Within DFT-LDA, 1T-TiTe2 (space group P-3m1) is found to have an atomic volume of 24.7 Å³ per atom. Experiment gives it a volume of 26.76 Å³/atom (diffraction). Within DFT (PBEsol), Hf2ZrTiO8 (space group P1) is found to have an atomic volume of 11.0 Å³ per atom. aluminium sulfide (space group R-3c) was studied in CHGNet 0.3.0 (machine-learned potential), where its atomic volume equals 17.4 Å³ per atom. stannite copper manganese tin selenide (space group I-42m) was studied in DFT-LDA, where its total magnetic moment per atom equals 0.58 μ_B/atom. lithium gallium oxide (space group P4/mmm) was studied in DFT-LDA (remark: without LO-TO splitting), where its highest-frequency Γ mode without LO–TO splitting equals 693 cm^-1. Within PET-OMat-S (machine-learned potential), In3PAs2 (space group Imm2) is found to have an atomic volume of 28.5 Å³ per atom. ZrGa2-type TiAl2 (under biaxial strain of -3.6% in the (001) plane) was studied in DFT (PBE), where its atomic volume equals 15.2 Å³ per atom. Experimentally, unstrained TiAl2 (Cmmm) has a volume of 16.09 Å³/atom (diffraction). Within PET-OMat-S (machine-learned potential), ScGaB2N4 (space group P-42m) is found to have an elastic stiffness c44 of 13.56 GPa, a Poisson's ratio (Voigt–Reuss–Hill average) of 0.396, a polycrystalline longitudinal elastic wave velocity vl of 8.027 km s⁻¹, a transverse wave speed cT in a polycrystalline solid of 3.337 km s⁻¹ and a Debye temperature derived from elastic moduli of 537.3 K. HgZnGaBi2 (space group P2/m) was studied in DFT (PBE), where its unit cell dimension a equals 4.475 angstrom, its lattice parameter b equals 4.327 angstrom, its c lattice constant equals 7.770 angstrom, its density equals 8.659 g/cc, its average nearest-neighbor distance equals 2.938 angstrom and its β (conventional cell) equals 106.1 deg. body-centered cubic tantalum metal was studied in DFT (PBEsol), where its bulk elastic modulus equals 205 GPa. Experiment gives Ta (Im-3m) a bulk modulus of 196.3 GPa (bcc, polycrystal, 298 K). K2AgCoF6 (space group Fm-3m) was studied in DFT (PBEsol), where its total magnetic moment per atom equals 0.28 μ_B/atom. Within HSE06@PBE, MgZn2S3 (space group Pmm2) is found to have a theoretical lowest direct band-gap energy E_dir of 3.430 eV. InGaAl2N4 (space group P-42m) (under biaxial strain of +4.5% in the (100) plane) was studied in DFT-LDA, where its c lattice constant equals 4.715 angstrom, its density equals 5.123 g/cc, its average nearest-neighbor distance equals 1.954 angstrom, its smallest first-neighbour distance of gallium equals 1.980 angstrom, its distance from gallium to the furthest atom in its first coordination sphere equals 1.980 angstrom and its εzz (z normal to the (100) plane) equals -5.591 %. Within DFT (PBE), Zr2SnPtS8 (space group C2/m) (+2.4% biaxial strain in the (100) plane) is found to have a unit cell dimension a of 12.17 angstrom, a lattice parameter b of 7.547 angstrom, a c lattice constant of 7.521 angstrom, a density of 4.376 g/cc, an average nearest-neighbor distance of 2.497 angstrom and a smallest first-neighbour distance of tin of 2.596 angstrom. Within revPBE, α-germanium monotelluride (under biaxial strain of +1.5% in the (0001) plane) (remark: without LO-TO splitting) is found to have a highest-frequency Γ mode without LO–TO splitting of 140 cm^-1. Measurements on unstrained GeTe (rhombohedral, R3m) find a highest zone-centre phonon of 122 cm⁻¹ (A1 mode, Raman). Within DFT (PBE), Co2NiAl6 (space group P-3m1) is found to have an atomic volume of 15.2 Å³ per atom. Within DFT (PBEsol), ordered HgS0.75Te0.25 (space group Cm) is found to have an E_f of -0.13 eV per atom. Within DFT (r2SCAN), zincblende Si0.5Ge0.5 ([110], [001] shear strain component = +1.8%) is found to have a ΔE vs. the undeformed cell of 1.661 meV atom⁻¹ and a shear stress of 1.385 GPa. Within SevenNet-l3i5 (machine-learned potential), CrN (space group P-6m2) is found to have a min. optical phonon freq. at Γ (imag. as negative) of 349.3 cm^-1. Within RPBE, Hf2ZrNbSi4 (space group Pmm2) (remark: doubtful: it includes the strain energy of another functional's geometry) is found to have an E_f of -0.41 eV per atom. In3As2Sb (space group I-4m2) was studied in DFT-LDA, where its E_f equals -0.16 eV per atom. Within DFT (PBE), sodium thioarsenate (space group I-43m) is found to have a theoretical lowest direct band-gap energy E_dir of 1.253 eV. Within DFT (PBEsol), TaSi4Ge5 (space group I-4m2) is found to have a theoretical energy gap of 0.00 eV. CaZnO2 (space group P-4m2) (under biaxial strain of +1.5% in the (001) plane) was studied in MACE-MPA-0+D3(BJ) (machine-learned potential), where its atomic volume equals 12.9 Å³ per atom.